Simulation summary

formula & symmetry & case & method & remark & result & expt. \\
\hline
RuCo$_{2}$Si$_{6}$ & No. 164 & at 5 GPa & DFT-r2SCAN & - & density of states within about 0.2 eV of the Fermi energy 0.323 states/eV per atom & - \\
Mo$_{4}$Al$_{2}$CN & No. 164 & - & DFT-PBEsol & - & ρ 7.455 g/cm^3; mean distance to the closest neighbouring atom 2.271 angstrom; lattice parameter a 2.956 angstrom; lattice constant c 13.65 angstrom; average nearest-neighbor distance at the 3-coordinate Mo site 2.105 angstrom & - \\
4H-Cu & P63/mmc & - & EAM (force field) & - & volume per atom 11.8 Å³ per atom & Cu (Fm-3m): volume = 11.49 Å³/atom (180 K, diffraction) \\
Ta2NbN3 & P63/mmc & - & PET-OMat-S (machine-learned potential) & - & lowest optical phonon frequency at Γ (imaginary shown as negative) 66.19 1/cm & - \\
21R-silicon carbide & No. 160 & biaxially strained by +0.5% in the (11$\bar{2}$0) plane & DFT (LDA) & - & CBM effective mass 0.51 m₀ & unstrained SiC (phase not stated): electron mass = 0.6 m_e \\
Nb$_{2}$SiAs & No. 194 & - & DFT-r2SCAN & - & density of states within about 0.2 eV of the Fermi energy 0.395 states/eV per atom & - \\
Cd2MnZnTe4 & Cm & +2% uniaxial strain along [100] & SevenNet-0+D3(BJ) (machine-learned potential) & - & volume per atom 31.9 Å³ per atom & - \\
silica & No. 141 & - & PBE0 & - & theoretical direct band gap 9.467 eV & SiO2 (P42/mnm): optical gap = 8.75 eV (single crystal, 290 K, optical absorption threshold) \\
ordered GaAs$_{0.5}$Sb$_{0.5}$ & No. 8 & at the lattice parameters of Al$_{2}$AsSb & DFT-PBEsol & - & density of states within about 0.2 eV of the Fermi energy 0.354 states/eV per atom & - \\
Ca$_{2}$TiNbO$_{6}$ & No. 123 & - & DFT-PBEsol & - & volume per atom 12.0 Å³ per atom & - \\
Na4CuCoF8 & I4/mcm & - & PBE+U & - & net magnetic moment μ 0.00 μB/atom & - \\
CsCl-type TiCo & - & [111] axis strained by -2.25%, remaining dimensions unchanged & DFT (LDA) & doubtful & strain energy 5.857 meV atom⁻¹; longitudinal stress in uniaxial tension (+) or compression (−) -7.250 GPa & - \\
Y$_{2}$Sc$_{2}$InN$_{5}$ & No. 1 & P1-type order, 53% pairs of dissimilar atoms & MACE-MPA-0 (machine-learned potential) & - & total energy with respect to the C2/m-ordered phase -5.780 meV atom⁻¹ & - \\
manganese bismuth & No. 194 & - & DFT-PBEsol & - & volume per atom 21.7 Å³ per atom & volume = 24.50 Å³/atom (diffraction) \\
Hf$_{2}$TiS$_{6}$ & - & ultrathin sheet & rev-vdW-DF2 & - & theoretical direct band gap 0.558 eV & - \\
RuIr & No. 187 & biaxially strained by -2.4% in the (0001) plane & TPSS & - & density of states within about 0.2 eV of the Fermi energy 0.977 states/eV per atom; Fermi velocity averaged over the Fermi surface 5.331 10⁵ m/s & - \\